Yb7Ni4InGe12 (P4/m): calculated and measured properties

### Volume
| source | value | notes |
|---|---|---|
| r²SCAN | 18.64 Å³/atom | calculated |
| expt. | 18.43 Å³/atom | 293 K, diffraction |